Calculated properties

[QSGW] KTlO₂ (space group R3̄m, rhombohedral): calculated smallest direct gap = 3.092 eV
[r2SCAN+D4] LaInF₆ (space group Fm3̄m, cubic): calculated smallest direct gap = 7.037 eV
[r2SCANh] CaIn2P2 (space group R-3m), on the lattice of SrIn2P2: calculated smallest direct gap = 1.015 eV
[HSE06] Na2HfF6 (space group P-31m): calculated smallest direct gap = 9.767 eV
[HSE06] InCuHfSe₃ (space group Cmcm, orthorhombic): calculated smallest direct gap = 0.706 eV
[HSE12] WMo2Si6 (space group C222): calculated smallest direct gap = 1.293 eV
[HSE12] AcSCl (space group F4̄3m, cubic), +1% (111) biaxial strain, out-of-plane dimension fixed: calculated smallest direct gap = 5.134 eV, energy relative to the unstrained cell = 2.122 meV/atom, mean in-plane stress, positive in tension = 1.242 GPa
[HSE06+D3(BJ)] TaNbO₂Br₄I₂ (space group Cm, monoclinic), uniaxial ε_[001] = +1.6%, ε⊥ = 0: calculated smallest direct gap = 1.814 eV
[HSE06] CuAlSTe (space group Cc, monoclinic): calculated smallest direct gap = 2.489 eV
[PBEsol] LiK2BiF6 (space group R-3): calculated smallest direct gap = 4.910 eV
[HSE06] CdSiPAs (space group I2₁2₁2₁, orthorhombic): calculated smallest direct gap = 1.881 eV
[DD-PBE0+SOC] BaGeS₂ (space group Pm, monoclinic): calculated smallest direct gap = 1.740 eV
[HSE06] K₂ZnZrS₄ (space group P2/m, monoclinic): calculated smallest direct gap = 1.781 eV
[LAK] Cu2HgSnS4 (space group I-42m): calculated smallest direct gap = 0.188 eV [expt.: optical gap = 0.9 eV (at an unstated temperature)]
[B3LYP] GaAlPBi (space group Pmm2, orthorhombic): calculated smallest direct gap = 0.315 eV
[HSE06] SnGe₂S₆ (space group C2/c, monoclinic): calculated smallest direct gap = 3.021 eV
[TM] RbSnSb (space group P3m1, trigonal): calculated smallest direct gap = 0.354 eV
[rev-vdW-DF2] α-platinic oxide (space group P6₃mc, hexagonal), (0001) biaxial strain, ε = -2%: calculated smallest direct gap = 1.824 eV
[HISS] CdZn₃Se₃Te (space group R3m, rhombohedral): calculated smallest direct gap = 2.238 eV
[HSE06] TaRuSb (space group F-43m): calculated smallest direct gap = 2.615 eV
[LDA] Zn₆S₅Te (space group P3m1, trigonal) (remark: doubtful: the gap is so narrow that the bands may be crossed or inverted): calculated smallest direct gap = 0.025 eV
[HSE06] SnGeSi (space group P3m1, trigonal), (0001) biaxial strain, ε = -2%: calculated smallest direct gap = 0.299 eV, energy relative to the unstrained cell = 10.23 meV/atom, mean in-plane stress, positive in tension = -3.315 GPa
[DSH] LiAgS (space group Cmme): calculated smallest direct gap = 4.071 eV
[rev-vdW-DF2] Cd5ZnSSe5 (space group R3): calculated smallest direct gap = 0.617 eV
[HSE06] Mg₃HgZn₄S₈ (space group P3m1, trigonal): calculated smallest direct gap = 2.202 eV, hole mass (harmonic mean over directions) = 0.615 m_e
[HSE06] Rb₂CaZnF₆ (space group Fm3̄m, cubic), at the lattice parameters of Rb₂CaCdF₆: calculated smallest direct gap = 7.879 eV
[HSE06] AgAuZnSiSe₄ (space group I4̄, tetragonal): calculated smallest direct gap = 1.005 eV
[HSE06] Li2CaMgBr4Cl2 (space group P1), -2% uniaxial strain along [010]: calculated smallest direct gap = 5.918 eV
[r²SCAN] RuPSe (space group P2₁/c, monoclinic), (001) biaxial strain, ε = +2.25%: calculated smallest direct gap = 0.880 eV
[revM11] CdI2-type stannic selenide, uniaxial ε_[112̄0] = +4.5%, ε⊥ = 0: calculated smallest direct gap = 5.499 eV [expt.: unstrained SnSe2 (CdI2 type, P-3m1): smallest direct gap = 1.62 eV (single crystal, 300 K, forbidden direct transitions, optical absorption edge)]
[DD-PBE0] RbO₄Cl (space group I4̄2m, tetragonal): calculated smallest direct gap = 11.02 eV
[HSE06] α-stannous sulfide (space group Pnma, orthorhombic), (010) biaxial strain, ε = -1.2%: calculated smallest direct gap = 1.609 eV [expt.: unstrained SnS (orthorhombic, Pnma): smallest direct gap = 1.3 eV (bulk)]